Compound & Space group & Case & experiment & Method & Remark & Result \\
\hline
NbZr₃N₄ & R3̄m & (112̄0) surface, 4.8-Å-thick slab & - & r²SCAN+rVV10 & - & average DOS within approximately ±0.2 eV of the Fermi level 0.642 states/eV per atom \\
AuPt₃Sr₂Ge₄ & P4̄m2 & neutral Pt vacancy defect (5-fold site), 30-atom supercell & - & r2SCAN meta-GGA & - & average DOS within approximately ±0.4 eV of the Fermi level 0.416 states/eV per atom \\
Y₄Ba₃O₉ & R3 & - & a = 6.11, c = 25.187 Å (293 K, X-ray and neutron powder diffraction) & HSE06 hybrid DFT & - & unit-cell edge length a 6.081 angstrom; lattice parameter c 25.41 angstrom \\
RhSrGe₃ & I4mm & - & - & PET-OMat-S (machine-learned potential) & - & isotropic shear modulus μ (Hill approximation) 27.43 GPa; E_VRH 73.61 GPa; elastic constant C11 103.9 GPa; elastic constant C12 65.28 GPa; elastic constant C13 62.26 GPa; elastic constant C33 111.8 GPa \\
WMoZr₆N₁₂ & Cm & - & - & PET-OMat-S (machine-learned potential) & - & bulk elastic modulus 170 GPa \\
Pt₃RuY₄ & P4/mmm & (110) surface, 12.1-Å-thick slab & - & PET-OMat-S (machine-learned potential) & - & surface formation energy 1.09 J m-2 \\
Au₃Mg₂Ca & P4/mmm & - & - & mBEEF & - & mean atomic volume 19.2 Å3/atom \\
Ga₂Ni₄La₃ & C2/m & (010) surface, 6.3-Å-thick slab & - & DFT-LDA & - & electron work function 3.11 eV \\
BeRbI₃ & C2/m & neutral I vacancy defect (3-fold site), 30-atom supercell & - & r2SCAN meta-GGA & - & mean outward relaxation of the nearest neighbours around the defect -0.101 angstrom; max. displacement of host atoms 0.517 angstrom \\
ZrSc₂N₃ & - & (001) thin film, parent-cubic {110} orientation, thickness of about 10 Å, with replacement of the outermost scandium by indium & - & r2SCAN meta-GGA & - & electron work function 4.65 eV \\
CaF2-type nickel disilicide & - & (311) surface, 19.5-Å-thick slab & - & DFT (PBEsol) & - & computed electronic band gap 0.00 eV \\
Ga₄NP₂As & Cm & Se dopant on a P site (site 2 of 2), 1-in-8 replacement & - & MACE-MPA-0 (machine-learned potential) & - & substitution energy -0.15 eV \\
Zn₂Pd₅Mg & I4/mmm & (100) surface, 6.1-Å-thick slab & - & DFT (PBEsol) & doubtful & average DOS within approximately ±0.2 eV of the Fermi level 0.376 states/eV per atom \\
β-copper(I) iodide & P3̄m1 & isolated sheet, 1L nanosheet & bulk CuI (F-43m): band gap 3.1 eV (approximate value) & HSE06+D3 & - & computed E_g^dir 3.367 eV; directional harmonic mean hole mass ⟨1/m_h*⟩⁻¹ 0.489 m_0 \\
HfZr4C4 & I4/m & neutral Zr vacancy, 36-atom cell & - & HSE06 hybrid DFT & - & average DOS within approximately ±0.4 eV of the Fermi level 0.213 states/eV per atom \\
PtIr₅W₂ & Amm2 & neutral W vacancy defect (site 2 of 2), 32-atom supercell & - & r2SCAN meta-GGA & - & mean outward relaxation of the nearest neighbours around the defect 0.006 angstrom; max. displacement of host atoms 0.048 angstrom \\